DFT results

[OFR2] C15 ZrMo2 (Fd-3m): mean atomic volume = 18.0 Å3/atom [experimental value: volume = 18.20 Å³/atom (diffraction)]
[vdW-DF3-opt2] TlPbI3 (Cmcm): mean atomic volume = 40.6 Å3/atom [experimental value: volume = 40.81 Å³/atom (diffraction)]
[optB86b-vdW] GdSi (Pnma): mean atomic volume = 22.0 Å3/atom [experimental value: volume = 22.12 Å³/atom (diffraction)]
[HSEsol] pyrite-type OsS2 (Pa-3): mean atomic volume = 14.4 Å3/atom [experimental value: volume = 14.79 Å³/atom (diffraction)]
[revPBE] GaZr2 (I4/mcm): mean atomic volume = 20.8 Å3/atom [experimental value: volume = 20.39 Å³/atom (diffraction)]
[PBE+D3] BaN6 (P21/m): mean atomic volume = 16.3 Å3/atom
[rVV10] pyrite-type NiS2: mean atomic volume = 15.5 Å3/atom [experimental value: volume = 15.33 Å³/atom (diffraction)]
[BLYP] D022 VNi3 (I4/mmm): mean atomic volume = 11.7 Å3/atom [experimental value: volume = 11.14 Å³/atom (diffraction)]
[r2SCAN+D4] Cu3SbSe4 (I-42m): mean atomic volume = 22.3 Å3/atom [experimental value: volume = 22.59 Å³/atom (diffraction)]
[hybrid DFT (HSE06)] LiClO4 (Pnma): mean atomic volume = 12.3 Å3/atom [experimental value: volume = 12.05 Å³/atom (diffraction)]
[rVV10] zircon-type YAsO4 (I41/amd): mean atomic volume = 13.5 Å3/atom [experimental value: volume = 12.40 Å³/atom (diffraction)]
[PET-OMat (a learned potential that was trained on PBE), at its own relaxed structure and not DFT's] Heusler GaHfNi2: mean atomic volume = 13.9 Å3/atom [experimental value: volume = 13.81 Å³/atom (diffraction)]
[PBE+D3] Rh2FeSn (I4/mmm): mean atomic volume = 14.8 Å3/atom
[revPBE] monoclinic Ga2S3 (Cc): mean atomic volume = 23.9 Å3/atom [experimental value: volume = 21.34 Å³/atom (294 K, diffraction)]
[PBE0] skutterudite LaRu4Sb12: mean atomic volume = 23.4 Å3/atom
[r2SCANh] I3Zr (Pmmn): mean atomic volume = 41.7 Å3/atom [experimental value: I3Zr (P63/mcm): volume = 37.78 Å³/atom (diffraction)]
[vdW-DF-cx] L12 FePt3: mean atomic volume = 14.4 Å3/atom [experimental value: volume = 14.42 Å³/atom (diffraction)]
[HSE06+D3] L12 Pd3Y (Pm-3m): mean atomic volume = 16.2 Å3/atom [experimental value: volume = 16.83 Å³/atom (diffraction)]
[r2SCAN+D4] As2Zn3 (P42/nmc): mean atomic volume = 20.0 Å3/atom [experimental value: volume = 20.33 Å³/atom (diffraction)]
[r2SCAN-L] NdTe2 (P4/nmm): mean atomic volume = 31.1 Å3/atom [experimental value: volume = 29.30 Å³/atom (diffraction)]
[BLYP] jeppeite (K2O13Ti6): mean atomic volume = 13.4 Å3/atom [experimental value: volume = 12.73 Å³/atom (diffraction)]
[DFT-PBEsol] tetragonal ClLaO: mean atomic volume = 18.9 Å3/atom [experimental value: volume = 19.47 Å³/atom (293 K, diffraction)]
[DFT-PBE] bytízite (Cu3SbSe3): mean atomic volume = 21.3 Å3/atom [experimental value: volume = 20.70 Å³/atom (diffraction)]
[DFT-PBEsol] Ba4Ga4Se12Sn (P-421c): mean atomic volume = 28.4 Å3/atom [experimental value: volume = 28.69 Å³/atom (153 K, diffraction)]